Simulation summary

Within HSE06, tetragonal K2CeY2Zr2O10 (I4/mmm, no. 139) is found to have a calculated band gap of 3.64 eV.

tetragonal Li2Pd2B (P4/mbm, no. 127) was studied in r2SCAN, where its calculated band gap equals 0.00 eV.

Within r2SCAN, trigonal Pt6Cu2Zn (P-31m, no. 162) is found to have a calculated band gap of 0.00 eV.

monoclinic ordered MgIn0.2Ga1.2Al0.6Te4 (C2, no. 5) was studied in HSE06, where its calculated band gap equals 2.36 eV.

Na5In2Ga3O10 (C2/m) was studied in DD-r2SCANH with spin-orbit coupling, where its calculated band gap equals 5.81 eV.

rhombohedral In4TiSe2S6 (R3m, no. 160) was studied in HSE06, where its calculated band gap equals 1.77 eV.

trigonal CuAu2Al2 (P-3m1, no. 164) was studied in LDA, where its calculated band gap equals 0.00 eV.

rhombohedral zinc orthotellurate (R-3, no. 148) was studied in G0W0 with spin-orbit coupling, where its calculated band gap equals 3.82 eV.

orthorhombic magnesium bismuthate (Pnma, no. 62) was studied in HSE06, where its calculated band gap equals 1.77 eV. As measured, Bi2MgO6 (P42/mnm) has a band gap of 1.8 eV (powder, optical band gap).

Within r2SCAN, rhombohedral BiMg2AlMo6O24 (R3, no. 146) is found to have a calculated band gap of 2.15 eV.

orthorhombic TaO(AsO4) (Pnma, no. 62) was studied in DD-r2SCANH with spin-orbit coupling, where its calculated band gap equals 6.07 eV.

Within r2SCAN+rVV10, KAcTe2 (Fd-3m) is found to have a calculated band gap of 2.06 eV.

Within HSEsol, rhombohedral Cs16Ag7Bi8InBr48 (R-3, no. 148) is found to have a calculated band gap of 1.46 eV.

Ca5Mn2N6 (Pm) was studied in HSE06, where its calculated band gap equals 1.76 eV.

Within HSE06, hexagonal Sr17O16(O2) (P-6m2, no. 187) is found to have a calculated band gap of 3.38 eV.

monoclinic Y5Co4Ga3 (Pm, no. 6) was studied in r2SCAN, where its calculated band gap equals 0.00 eV.